DFT results

wurtzite ZnO (P63mc), +1.2% biaxial strain in the (0001) plane
functional: rigid-ion Morse (force field)
atomic volume: 11.7 Å3/atom
measured: unstrained ZnO (P63mc): volume 11.80 Å³/atom (diffraction)

calcium chloride (CaCl2) (Fm-3m)
functional: GGA-PBEsol
atomic volume: 24.2 Å3/atom
measured: CaCl2 (Pnnm): volume 28.09 Å³/atom (diffraction)